DFT results

At the PBEsol+D3(BJ) level, HgTe (mercury telluride) in F-43m shows a volume per atom of 33 Å³/atom. In the lab, HgTe (F-43m) shows a volume of 33.50 Å³/atom (diffraction). According to GGA-PBE, the ScMo2Ga4(101) surface in I4/mmm (4.1 Å thin film) has an average DOS within approximately ±0.2 eV of the Fermi level of 0.671 states/eV per atom.